Simulation summary

Formula  Space group  expt.  Functional  Atomic volume [Å³ per atom]
MgTe  F-43m  MgTe (P63mc): volume = 32.42 Å³/atom (diffraction)  r2SCAN meta-GGA  33.7